ZrNbSi (I4/mmm) / r²SCAN / magnetic moment per atom: 0.00 μB/atom
two-layer pseudowollastonite (CaSiO3) (C2/c) / r²SCAN / electronic contribution to the dielectric constant: 2.72 / frequency of the lowest-lying optic mode at the zone centre: 77 1/cm / highest phonon frequency at Γ with the non-analytical term correction: 1171 1/cm
Al14 B1 Co16 Si1 (Amm2) / r²SCAN / volume: 11.1 Å³/atom
Al1 Cr2 N3 (P-3m1) / r²SCAN+rVV10 / K0: 275 GPa
Al1 Li1 Pt2 (111) (Fm-3m) / r²SCAN / surface energy: 1.51 J/m^2
Gd7 O20 Ti5 (Pmc2_1) / r²SCAN / volume: 13.5 Å³/atom
ordered RbMgBr0.5Cl2.5 (P4/mmm) / r²SCAN+rVV10 / formation energy from the elements: -2.21 eV/atom
Br3 Co1 Sn3 (P2_1/m) / r²SCAN+rVV10 / K0: 28 GPa
N3 Sc1 V3 Zr2 (Pmm2) / r²SCAN / formation energy from the elements: -1.35 eV/atom
W3TcSi8 (Cmcm) / r²SCAN / formation energy from the elements: -0.33 eV/atom
AgHF2 (P-6m2) / r²SCAN / magnetic moment per atom: 0.00 μB/atom
Cu16 Ge7 Hg7 P1 Rb1 S32 (P-42m) / r²SCANh / calculated energy gap: 0.97 eV
F8 Y2 Zn1 (P2_1/c) / r²SCAN / calculated lowest direct bandgap: 6.28 eV
LuPt3Be2 (P6/mmm) / r²SCAN / magnetic moment per atom: 0.00 μB/atom
MgCdSi2P4 (I-4) / r²SCAN / K0: 81 GPa
chalcopyrite BeSiN2 (I-42d) / r²SCAN / shear modulus: 188 GPa / Young's modulus E: 447 GPa
MgAl2SiN4 (Pmn21) / HSE / calculated lowest direct bandgap: 5.81 eV
NpHfC2 (R-3m) / r²SCAN / calculated energy gap: 0.00 eV
Ga2 Ge1 Li2 O8 Ti1 (P222_1) / HSE / calculated lowest direct bandgap: 4.83 eV / calculated band gap including spin-orbit coupling: 4.79 eV
Pd1 Sn1 Te3 (R-3m) / r²SCAN+rVV10, harmonic / r2SCAN frequency of the lowest optical mode at Γ (negative values denote imaginary frequencies): 23 1/cm / highest zone-centre mode frequency from r²SCAN, neglecting LO–TO splitting: 179 1/cm / minimum r2SCAN phonon frequency at cell-doubling zone-boundary points (negative if imaginary): 10 1/cm / wavenumber of the largest imaginary mode at the r²SCAN level (written as negative, 0 if absent): 0 1/cm / maximum phonon frequency (r2SCAN): 179 1/cm / average phonon frequency (r2SCAN): 107 1/cm
Sr2CrWO6 (I4/m) / r²SCAN / K0: 183 GPa
B4 Hf1 W2 (015) (Immm) / r²SCAN / E_vac − EF: 4.43 eV
In1 N2 Y1 (Pna2_1) / HSE / formation energy from the elements: -0.76 eV/atom
Co7 Fe1 Si16 (Fm-3m) / r²SCAN / formation energy from the elements: -0.36 eV/atom
Zn3(BO3)2 (P-1) / r²SCAN+rVV10 / volume: 11.1 Å³/atom; vs experimental value: Zn3(BO3)2 (Cc): volume = 11.16 Å³/atom (diffraction)
O5 Ra3 Si1 (I4/mcm) / r²SCAN / formation energy from the elements: -3.02 eV/atom
C2 Cu1 Ta3 (P6_3/mmc) / r²SCAN / mass per unit volume: 13.52 g/cm3 / cohesive energy (E_coh): 7.58 eV/atom / density of states at the Fermi level: 0.316 per eV per atom
M'-GdTaO4 / HSE / calculated lowest direct bandgap: 6.08 eV
Ba1 Cl2 Ga2 Ge2 Mg3 O10 (P-1) / HSE06 with spin-orbit coupling where it matters, over all directions / effective mass of electrons: 0.45 mₑ
Na3 Ni2 O6 Ta1 (131) (C2/m), against: Si / band alignment (HSE06, as a correction to r²SCAN+U+rVV10) / ΔEc relative to Si (HSE06, lowest-energy surface): 3.58 eV / HSE06 hole barrier Φh from Si at the lowest-energy surface: 0.15 eV / lower of the electron and hole barrier heights from silicon calculated with HSE06: 0.15 eV
O6 Rb1 Ta1 Te1 (Imma) / HSE / calculated lowest direct bandgap: 4.56 eV
C1 Ga1 La3 (Pnma) / r²SCAN / energy relative to competing phases: 13 meV atom⁻¹ / density of states at the Fermi level: 0.17 per eV per atom